[rev-vdW-DF2] Pb4SSe3 (space group Pmm2): volume per atom = 28.7 Å^3/atom
[DFT-LDA] C4MoSi2W (space group P3m1), 2 + 2 superlattice: volume per atom = 11.3 Å^3/atom
[GGA-PBE] CGeSi2 (space group Pmn21): volume per atom = 15.8 Å^3/atom
[GGA-PBE] chalcopyrite AlCuSe2: volume per atom = 22.2 Å^3/atom [measured: volume = 21.54 Å³/atom (diffraction)]